Computed values

BaAg₂Zn [R3m] | r2SCAN | perceptual lightness L* 84 | a* value -1 | color parameter b* 6 | CIELAB chroma C* 6
K4Mn3Cl10 [I4/mmm] | r2SCAN+U+rVV10 | valence-band separation E_v1 − E_v2 within the VBM spin channel 0.00 eV
TiNbPtAl [Pmmm] | r2SCAN | Al 3p orbital occupancy per atom 2.3 | aluminum 3p band centre (filled states only, Fermi level at zero) -3.24 eV
Rh₅CuZn₆ [Immm] | r2SCAN | density of electronic states at ε_F 0.39 per eV per atom
ordered Hf₃In₀.₈Al₀.₂ [P4/mmm] | r2SCAN | average net Bader charge per Hf atom 0.40 e | average net Bader charge per In atom -1.28 e | average net Bader charge per Al atom -0.92 e
CaNi₂Si [Pmmn] | r2SCAN | interband imaginary permittivity ε″ at 0.5 eV 7.2 | interband imaginary permittivity ε″ at 0.75 eV 15 | interband imaginary permittivity ε″ at 1 eV 20 | interband imaginary permittivity ε″ at 1.25 eV 25 | interband imaginary permittivity ε″ at 1.5 eV 20 | interband imaginary permittivity ε″ at 2 eV 16
Ca₃Au₃Ga [C2/m] | r2SCAN | Drude plasma frequency 3.43 eV | Fermi velocity v_F (rms) 4.47 ×10⁵ m/s | ρ·λ 20.6 ×10⁻¹⁶ Ω m² | minimum unscreened plasma frequency 2.32 eV | Drude plasma energy (maximum over directions) 4.07 eV | ρ_0λ along the best axis 14.5 ×10⁻¹⁶ Ω m²
CsCa(NO2)3 [R3] | r2SCAN | compression modulus 29 GPa
La21Fe8C12Bi7 [Fm-3m] | r2SCAN | volume 24.0 Å3/atom; vs measured: volume = 23.34 Å³/atom (293 K, diffraction)
CeIr₃B₂ [P6/mmm] | r2SCAN | cerium site moment 0.86 μ_B | iridium site moment -0.04 μ_B
RuRh6Ga [P4/mmm] | r2SCAN | Ga NQCC (absolute value) 0.609 MHz | position of the highest-frequency peak in the gallium NQR spectrum 0.304 MHz
Y₃Ga₁₁ [Immm] | r2SCAN | unscreened Drude plasma frequency ħω_p 4.65 eV | minimum unscreened plasma energy over polarizations 4.45 eV | position of the lowest plasmon resonance 14.12 eV | localised surface plasmon Q factor (−ε_1/ε_2) for 633 nm light 0.37 | α_s (opaque sample) 29 % | visible light transmission (VLT) through a 10 nm film 14 %